Calculated properties

L12 Pt$_{3}$Fe (space group No. 221) / MEAM (force field) (remark: not the ground state) / volume: 14 Å³ per atom; vs measured: volume 14.42 Å³/atom (diffraction)
CsAg3S2 (space group C2/m) / r²SCAN / a-axis length: 16.14 Å / lattice parameter b: 4.325 Å / lattice parameter c: 9.121 Å / volumetric mass density: 5.893 g cm⁻³ / avg. NN distance r$_{NN}$: 2.686 Å / β (conventional cell): 112.9 degrees; vs measured: a = 16.175, b = 4.325, c = 8.98 Å (Guinier powder X-ray diffraction, on the paper's own axes)
SnSi5C6 (space group P3m1), Al substituting for Si (site 1 of 5), 1 in 15 / MACE-MPA-0 (machine-learned potential) / substitution energy: 0.4 eV
ordered Zr$_{0.5}$Ti$_{0.5}$S$_{1.5}$Se$_{0.5}$ (space group No. 156), P at the S position (P$_{\mathrm{S}}$) (site 3 of 3), 1/12 substitution / PBE+D3(BJ) (remark: doubtful) / total spin magnetic moment of the cell: 0.267 μB / maximum atom-resolved spin moment: 0.029 μB
Mg3Sb2 (space group P-3m1), neutral Sb vacancy, under -1.5% of biaxial strain in the (0001) plane, 45-atom cell / LAK / calculated maximum gap around the Fermi energy: 0.543 eV / calculated gap between the highest occupied and lowest unoccupied levels: 0.000 eV; vs measured: undoped Mg3Sb2 (P-3m1): band gap 0.82 eV (0 K)
Mo2S2SeTe (space group P3m1), Bi substituting for Se, 1 in 4 / PBEsol / calculated maximum gap around the Fermi energy: 0.218 eV / calculated gap between the highest occupied and lowest unoccupied levels: 0.000 eV
WRe, (010) surface slab, ~9 Å slab cut parallel to {110} of the cubic parent structure, with Mo occupying the outermost Re sites / PBE / avg. NN distance r$_{NN}$: 2.680 Å / thickness t measured between outermost atomic centres: 6.733 Å / minimum distance d$_{min}$ from a substitution site to any atom in the rest of the slab: 2.691 Å
epsilon-dititanium nitride (space group No. 136) / LDA / volume: 12 Å³ per atom; vs measured: volume 12.37 Å³/atom (diffraction)
CsKSe(1 1 0) surface (space group No. 216), 11.3 Å thick layer / revTPSS / electron affinity χ: 1.3 eV
RuRhAl2 (space group Pm), neutral Ru vacancy (site 1 of 3), 24-atom cell / PBE (remark: doubtful) / density of states within about 0.4 eV of the Fermi energy: 0.305 states/eV per atom
NaLiNb2N4 (space group P2/m) / PBEsol / volume: 11 Å³ per atom
ordered Sn$_{0.5}$Si$_{0.5}$O$_{2}$ (space group No. 4) / PBEsol / volumetric mass density: 3.971 g cm⁻³ / avg. NN distance r$_{NN}$: 1.742 Å / a-axis length: 5.331 Å / lattice parameter b: 4.237 Å / lattice parameter c: 7.804 Å / β (conventional cell): 90.01 degrees
AlInO$_{3}$ (space group No. 161) / MACE-MPA-0 (machine-learned potential) / shear modulus (VRH average): 91.29 GPa / isotropic Young's modulus in the Voigt–Reuss–Hill (VRH) scheme: 231.7 GPa / single-crystal elastic constant C11: 344.4 GPa / single-crystal elastic constant C12: 148.3 GPa / single-crystal elastic constant C13: 84.77 GPa / single-crystal elastic constant C33: 231.6 GPa
CdSnSiGeO$_{7}$ (space group No. 1) / MACE-MPA-0 (machine-learned potential) / volume: 13 Å³ per atom
2H delafossite copper aluminum dioxide(11$\bar{2}$0) surface, 7.2 Å thick layer / rigid-ion Morse (force field) / surface formation energy: 1.5 J/m^2
ordered Hf$_{0.25}$Zr$_{0.25}$Ti$_{0.5}$O$_{2}$ (space group No. 6), neutral O vacancy defect (Vac$_{\mathrm{O}}$) (site 1 of 8), supercell of 24 atoms / PBEsol / mean outward relaxation of the nearest neighbours around the defect: 0.010 Å / largest host-atom relaxation distance: 0.144 Å
SnSi$_{2}$O$_{6}$(0 0 1) surface (space group No. 15), 5.1 Å thick layer / LDA (remark: doubtful: it includes the strain energy of another functional's geometry) / surface formation energy: 1.8 J/m^2
ordered ZnS$_{0.8}$Se$_{0.2}$ (space group No. 160) / PBE / E$_{f}$: -0.8 eV per atom
Sc$_{2}$GaN$_{3}$(10$\bar{1}$0) surface (space group No. 164), 8.2 Å thick layer / PW91 / electron affinity χ: 3.2 eV
VAlO$_{3}$ (space group No. 148) / PBEsol / net magnetization: 0.4 Bohr magnetons per atom
ordered KBa$_{1.5}$Sr$_{1.5}$(11$\bar{2}$0) surface (space group No. 160), 7.1 Å thick layer / SevenNet-l3i5 (machine-learned potential) / surface formation energy: 0.0 J/m^2
WMo$_{2}$ (space group No. 63) / PET-OMAD-S (machine-learned potential) / volume: 15 Å³ per atom
BiSbI$_{6}$ (space group No. 146) / PET-MAD-S 1.6+D3(BJ) (machine-learned potential) / K$_{0}$: 11 GPa
orthorhombic molybdenum hemicarbide(0 1 0) surface, 12.1 Å thick layer / PBE / density of states within about 0.2 eV of the Fermi energy: 0.658 states/eV per atom